First-principles data

We ran r2SCAN on Au4Ag3In3Sn2 [R3m, rhombohedral] and found that its E_form is -0.10 eV atom⁻¹.
When LuNi2 Laves phase [Fd-3m] is calculated with optPBE-vdW, the K0 is 126 GPa.
We ran EAM (force field) on MoPtAu [Cmmm, orthorhombic] (remark: without LO-TO splitting) and found that its highest-frequency Γ mode without LO–TO splitting is 179 cm^-1.
We ran WC on CsRbSn2O3 [R-3m, rhombohedral] (+3.6% shear strain between [1-100] and [0001]) and found that its calculated minimum direct band gap is 1.082 eV.
We ran HSE06 on Al4P3Bi [I-42m, tetragonal] and found that its calculated band-gap energy is 1.38 eV.
We ran r2SCAN on Zr3TiSe4 [Fdd2] (-2.4% biaxial strain in the (100) plane) and found that its volume per atom is 19.0 Å^3/atom.
When InSH [Pm] (-1% uniaxial strain along [001]) is calculated with rev-vdW-DF2, the directionally averaged hole effective mass (harmonic mean) is 2.276 mₑ, the energy difference ΔE with respect to the unstrained lattice is 0.436 meV per atom and the σ (uniaxial, tension positive) is -0.527 GPa.
We ran LDA on tetragonal TlInSe2 [I4/mcm, tetragonal] and found that its elastic modulus C33 is 85.54 GPa, its elastic modulus C44 is 15.54 GPa, its Poisson's ratio (Voigt–Reuss–Hill average) is 0.292, its longitudinal wave velocity of the polycrystalline aggregate is 2.808 km s⁻¹, its speed of sound (shear waves, polycrystal) is 1.523 km s⁻¹ and its Debye temperature from elastic constants is 169.7 K. Experimentally, it has a C33 of 83.54 GPa (single crystal, ultrasonic pulse-echo overlap) and a C44 of 11.88 GPa (single crystal, ultrasonic pulse-echo overlap).
When CdHg3Zn3Te7 [R3m] (-2.4% biaxial strain in the (0001) plane) is calculated with SG4, the energy difference ΔE with respect to the unstrained lattice is 9.411 meV per atom and the mean biaxial stress (tension positive) is -1.957 GPa.
We ran HSE06 on CdSc4Ir2 [R-3m, rhombohedral] and found that its near-Fermi-level density of states (DOS, window half-width ≈ 0.2 eV) is 0.478 states/eV per atom, its polycrystalline shear modulus in the Voigt-Reuss-Hill approximation is 34.06 GPa, its VRH Young's modulus is 93.03 GPa, its elastic modulus C11 is 154.0 GPa, its elastic modulus C12 is 95.11 GPa and its elastic modulus C13 is 93.45 GPa.
We ran PET-OMat-S+D3(BJ) (machine-learned potential) on Hg3ZnS2Se2 [Cmm2] (-2% uniaxial strain along [100]) and found that its volume per atom is 25.7 Å^3/atom.
When C10H6Se2 [P-1, triclinic] (at 0.5 GPa) is calculated with HSE06+D3, the volume per atom is 11.7 Å^3/atom. Experimentally, C10H6Se2 (P-1) at ambient pressure has a volume of 12.25 Å³/atom (298 K, diffraction).